Simulation summary

HSE06+BSE gives SnTiO3 [P2_1/m, monoclinic] (+2.4% biaxial strain in the (010) plane) a binding energy of the lowest zero-momentum exciton of 0.502 eV, a lowest bright exciton energy of 2.851 eV and an index of refraction n at a wavelength of 589 nm accounting for electron-hole attraction of 2.510.

r2SCAN meta-GGA gives Mn2CdSi [P4/mmm, tetragonal] (remark: doubtful) a lowest ω_opt(Γ) (< 0 if imaginary) of 93.21 cm-1.

r2SCAN+D3(BJ) gives ZrTi2S2Se4 [P3m1, trigonal] (on the lattice of ZrSn2S2Se4) a lowest ω_opt(Γ) (< 0 if imaginary) of -39.23 cm-1.

HISS+SOC gives La4Sc4SeS [C2/m, monoclinic] an electronic density of states near the Fermi level (within about 0.2 eV) of 1.221 states/eV per atom.

vdW-DF-cx predicts that Sr2TeI2 [P-3m1, trigonal] has a C13 of 11.44 GPa, a C33 of 20.95 GPa, a C44 of 8.87 GPa and a polycrystalline Poisson's ratio ν (Hill average) of 0.271.

r2SCAN+D3(BJ)-ATM predicts that Sr2AuO2Br [R-3m, rhombohedral] (remark: without LO-TO splitting) has a top zone-centre optical mode of 599 cm-1.

r2SCAN meta-GGA gives Pt3Cu2 [R-3m, rhombohedral] (at 12 GPa) (remark: without LO-TO splitting) a top zone-centre optical mode of 271 cm-1.

When unstrained Sb2Se3 (Pnma) is measured, the volume is 26.92 Å³/atom (diffraction). HSE06+D3 gives antimonselite (Sb2Se3) (-2% biaxial strain in the (010) plane) an atomic volume of 26.7 Å^3/atom.

DFT (PBEsol) predicts that MoNi3Al2 [P4/mmm, tetragonal] has a formation energy of -0.43 eV per atom.

DFT (PBEsol) gives WTiRuNi [Pmmm, orthorhombic] a polycrystalline Poisson's ratio ν (Hill average) of 0.366, an aggregate compressional wave velocity VP of 5.385 km s⁻¹, a speed of sound (shear waves, polycrystal) of 2.479 km s⁻¹ and an elastic Debye temperature θD of 348.1 K.

DFT (PBEsol) gives TiCuAl [P4/nmm] a lowest ω_opt(Γ) (< 0 if imaginary) of 117.9 cm-1, a basal-plane resistivity due to electron-phonon scattering at 300 K of 26.26 micro-ohm cm, a c-axis electron-phonon resistivity at 300 K of 34.17 micro-ohm cm, an EPC constant λ of 0.465 and an electron mean free path at 300 K of 7.200 nm.

r2SCAN meta-GGA gives GdSbO4 [P2/c, monoclinic] a formation energy of -2.54 eV per atom.

BEEF-vdW predicts that Pd6Ag2B [Fm-3m, cubic] (remark: doubtful) has an electronic density of states near the Fermi level (within about 0.2 eV) of 0.328 states/eV per atom.

r2SCAN meta-GGA predicts that BaNiZnF6 [P312, trigonal] has a formation energy of -3.01 eV per atom.

DFT (PBEsol) gives SrMgAu2Sn2 [P-3m1, trigonal] a bulk elastic modulus of 63 GPa.

r2SCAN+D3(BJ) predicts that Sr4SeSBr4 [C2/m] (remark: doubtful) has a me* of 0.76 mₑ.